Computed values

ZB InAs, -0.8% biaxial strain in the (001) plane by DFT (LDA) (remark: without LO-TO splitting) → highest zone-center phonon 217 cm⁻¹; vs experiment: unstrained InAs (F-43m): highest zone-centre phonon = 221.8 cm⁻¹ (polycrystal, 295 K, micro-Raman)
wurtzite GaN in P6_3mc, #186, +4.5% shear strain between [1-100] and [0001] by Stillinger-Weber (force field) (remark: without LO-TO splitting) → highest zone-center phonon 868 cm⁻¹; vs experiment: unstrained GaN (P63mc): highest zone-centre phonon = 692 cm⁻¹ (300 K, inelastic x-ray scattering)
InAuSb2 in P3m1, on the lattice of InGaSb2 by DFT-PBE (remark: without LO-TO splitting) → highest zone-center phonon 147 cm⁻¹
F1 Na2 Te2 Y1 in Cmmm, #65 by WC (remark: without LO-TO splitting) → highest zone-center phonon 327 cm⁻¹
C3 Ge1 Ta4 in P-43m, #215 by DFT (r2SCAN) (remark: without LO-TO splitting) → highest zone-center phonon 671 cm⁻¹
B1 Ca1 Ge1 N1 in P4/nmm, #129 by PET-OMAD-S (machine-learned potential) (remark: without LO-TO splitting) → highest zone-center phonon 1292 cm⁻¹
Al1 Li1 O2 in P4_12_12, #92 by DFT-PBEsol (remark: without LO-TO splitting) → highest zone-center phonon 830 cm⁻¹
cubic CaNbO3 by DFT-PBEsol (remark: without LO-TO splitting) → highest zone-center phonon 663 cm⁻¹
ordered Na0.75Li0.25S in P-3m1, #164 by PET-MAD-S 1.6+D3(BJ) (machine-learned potential) (remark: without LO-TO splitting) → highest zone-center phonon 440 cm⁻¹
S2 Te1 Zn3 in I-4m2, #119 by Stillinger-Weber (force field) (remark: without LO-TO splitting) → highest zone-center phonon 442 cm⁻¹
ordered KCl0.5I0.5 in P4/mmm, #123, on the lattice of Tl2ClI by DFT (r2SCAN) (remark: without LO-TO splitting) → highest zone-center phonon 148 cm⁻¹
ordered W0.25Mo0.75S2 in P-6m2, #187 by DFT (LDA) (remark: without LO-TO splitting) → highest zone-center phonon 475 cm⁻¹
Sc4CN3 in Pm-3m by DFT-PBEsol (remark: without LO-TO splitting) → highest zone-center phonon 536 cm⁻¹
A-type Lu2O3 in P-3m1, +1.5% biaxial strain in the (0001) plane, other dimensions held by DFT-PBEsol (remark: without LO-TO splitting) → highest zone-center phonon 505 cm⁻¹; vs experiment: unstrained Lu2O3 (Ia-3): highest zone-centre phonon = 612 cm⁻¹ (Raman)
Ir2 Mg1 Si1 in Fm-3m, #225 by DFT-PBEsol (remark: without LO-TO splitting) → highest zone-center phonon 381 cm⁻¹
ordered GaTe0.75Se0.25 in P3m1, #156 by PET-OMAD-S+D3(BJ) (machine-learned potential) (remark: without LO-TO splitting) → highest zone-center phonon 292 cm⁻¹